Simulation summary

Formula, Symmetry, Case, Functional, Remark, Result, experiment
Na3(BH4)2, R-3m, -, DFT-r2SCAN, -, shear modulus G 7 GPa; Young's modulus 18 GPa, -
monoclinic BiSrO3(10-1), -, -, DFT-r2SCAN, -, γ_surf 0.7 J m⁻², -
NbAg2 intermetallic, "P6/mmm, No. 191", (11-22) surface plane, DFT-r2SCAN, -, γ_surf 1.6 J m⁻², -
terbium cobalt gallium germanide TbCoGa4Ge, "P4/mmm, No. 123", -, "PBEsol+DMFT at 600 K with a fixed double counting, paramagnetic", 4f levels left out; 4f moments left out, DMFT gap in the paramagnetic phase 0.0 eV; DMFT mass renormalization 1.13; γ_DMFT per f.u. 8.7 mJ/(mol K²); largest equal-time local moment ⟨m_z²⟩^(1/2) from dynamical mean-field theory (DMFT) 1.36 μ_B; largest screened local moment along one axis from paramagnetic DMFT 0.13 μ_B, -
BiGeTe3, R-3, "light: 638, lifetime: 1, gap: HSE06, bands: semilocal", "HSE06, with r2SCAN's spin-orbit correction", -, calculated bandgap of the PV cell absorber 0.28 eV, -
magnesium zirconium oxide Mg2ZrO4, "P4322, No. 95", -, DFT-r2SCAN, -, density ρ 4.10 g/cm^3; formation energy ΔEcp relative to the most competing phases 63 meV per atom; cohesive energy 6.16 eV atom⁻¹, -
calcium manganese titanium oxide CaMn3Ti4O12, "Im-3, No. 204", -, DFT-r2SCAN, -, max. atomic moment 4.03 μ_B; magnetisation μ0M 0.00 T; energy of the lowest non-ferromagnetic order relative to the ferromagnetic state -9 meV per magnetic atom, -
wurtz-stannite CdAg2GeS4(120), -, -, r2SCAN+rVV10, perhaps lowered by a distortion, γ_surf 0.4 J m⁻², -
alpha-CsSb, P212121, -, DFT-r2SCAN, -, formation energy -0.6 eV atom⁻¹, -
Fe3CoGa intermetallic, "Cm, No. 8", (010) surface plane, DFT-r2SCAN, -, work function Φ 4.7 eV, -
lithium iridium fluoride Li2IrF6, "P-31m, No. 162", -, the RPA on formation and cohesion (on r2SCAN's orbitals), -, RPA cohesive energy 3.85 eV atom⁻¹; energy of formation from the elements within the RPA -2.24 eV atom⁻¹, -
WMgYNaO6, "P21, No. 4", -, DFT-r2SCAN, -, density ρ 6.05 g/cm^3; formation energy ΔEcp relative to the most competing phases -14 meV per atom; cohesive energy 6.11 eV atom⁻¹, -
YNi2Ga3, P6/mmm, -, the RPA on formation and cohesion (on r2SCAN's orbitals), -, RPA cohesive energy 4.11 eV atom⁻¹; energy of formation from the elements within the RPA -0.61 eV atom⁻¹, -
copper tantalum oxide CuTaO3, "C2/m, No. 12", -, DFT-r2SCAN, -, formation energy -2.3 eV atom⁻¹, -
C12TeF10, "P21, No. 4", -, r2SCAN+rVV10, -, formation energy -0.7 eV atom⁻¹, -
cesium lithium aluminum fluoride Cs2LiAlF6, "P-3m1, No. 164", -, G0W0@r2SCAN (with r2SCAN's spin-orbit coupling added), -, calculated smallest direct gap from G0W0 with spin-orbit coupling 11.93 eV; calculated energy difference between the lowest direct and fundamental quasiparticle gaps (G₀W₀ including spin–orbit coupling) 0.00 eV, -
Sr2CoWO6, P21/c, -, r2SCAN+U, -, max. atomic moment 2.62 μ_B; magnetisation μ0M 0.00 T; energy of the lowest non-ferromagnetic order relative to the ferromagnetic state -8 meV per magnetic atom, "ordered moment 2.35 μB (powder, for Co, 4 K, neutron diffraction)"
DyPdIn, P-62m, (30-32) surface, DFT-r2SCAN, -, γ_surf 1.2 J m⁻², -
C2S7Cl6, "P-1, No. 2", -, r2SCAN+D4, -, average volume per atom 25 Å3/atom, volume 25.15 Å³/atom (diffraction)
Fe4Pt, I4/m, -, DFT-r2SCAN, -, density ρ 11.02 g/cm^3; formation energy ΔEcp relative to the most competing phases 5 meV per atom; cohesive energy 5.03 eV atom⁻¹; electronic DOS g(EF) 0.53 per eV per atom, -
NbPS, Immm, -, DFT-r2SCAN, -, bulk modulus B 150 GPa, -
Ca4SbAsO, "I4mm, No. 107", -, DFT-HSE06, -, calculated E_gap 1.8 eV, -
NiGeTeO6, "P-31c, No. 163", -, r2SCAN+U, -, formation energy -1.4 eV atom⁻¹, -
praseodymium palladium phosphide Pr2Pd3P4, "P-4m2, No. 115", -, DFT-r2SCAN, -, bulk modulus B 122 GPa, -